[PET-OMAD-S (machine-learned potential)] NbAsP (1 0 0) surface [C2/m], 4.0 Å film: surface energy per unit area = 2.08 J/m^2
[PBEsol] Nb2AlN3 (1 0 0) surface [C2/m], 14.0 Å film: density of states within about 0.2 eV of the Fermi energy = 0.349 states/eV per atom
[optB88-vdW] Ta2Pt2S5ClSe2 [P3m1], far pair (remark: doubtful: the cells may differ in a second way, such as a distortion that only some of them made, so their differences needn't come from the stated change): density of states within about 0.4 eV of the Fermi energy = 0.420 states/eV per atom
[PBEsol] YCu [Pm-3m]: polycrystalline Poisson's ratio ν (Hill average) = 0.296, v_L (polycrystal) = 4.499 km s⁻¹, polycrystalline shear wave velocity = 2.423 km s⁻¹, elastic Debye temperature θ_D = 296.3 K [measured: Poisson's ratio = 0.3 (from measured elastic constants); YCu (Pnma): Debye temperature = 260 K (calorimetric, calorimetry 2-80 K)]
[PBEsol] HfZr3CN3 [Amm2], neutral interstitial N (N_i), 32-atom cell: density of states within about 0.4 eV of the Fermi energy = 0.259 states/eV per atom
[HSE06@PBE] cristobalite-type boron arsenate: calculated direct band gap = 6.888 eV
[PBEsol] GeSi3C4 [P3m1], neutral Ge vacancy, 32-atom cell, from the pure elements (remark: doubtful: it includes the strain energy of another functional's geometry): energy of formation = 6.24 eV
[B3LYP] SnSi11 [P3m1], P atom occupying a Si lattice site (P_Si) (site 7 of 11), 1 in 44: calculated gap between the highest occupied and lowest unoccupied levels = 0.000 eV
[PBEsol] Fe3Co10Ni [P3m1]: density of states within about 0.4 eV of the Fermi energy = 1.204 states/eV per atom, spin polarisation of the electronic states near the Fermi level = -31.36 %, maximum spin magnetic moment on a single atom = 2.130 μ_B
[HSE06@PBE] MgHgSe2 (11-20) surface [R3m], 4.3 Å film: CBM depth below vacuum = 3.66 eV
[PBE] B3BiAsSb (11-20) surface [P3m1], 7.3 Å film: ionization potential = 4.59 eV
[PBE] GeSiN2O (0 1 0) surface [Cm], 6.0 Å film: ionization potential = 6.60 eV
[PBEsol+D3(BJ)] InBPAs (11-20) surface [P3m1], 7.4 Å film (remark: doubtful: it includes the strain energy of another functional's geometry): surface energy per unit area = 0.62 J/m^2
[PBEsol] Y2C electride [R-3m], (11-20) surface, 10.7 Å film: surface energy per unit area = 1.38 J/m^2
[PBE+D3(BJ)] WMoS2Se2 [P3m1], neutral S vacancy (next to 3 Mo), 24-atom cell, from the pure elements: energy of formation = 3.45 eV
[PBEsol] In2AlP3 (0 1 0) surface [Imm2], 12.2 Å film: surface energy per unit area = 0.71 J/m^2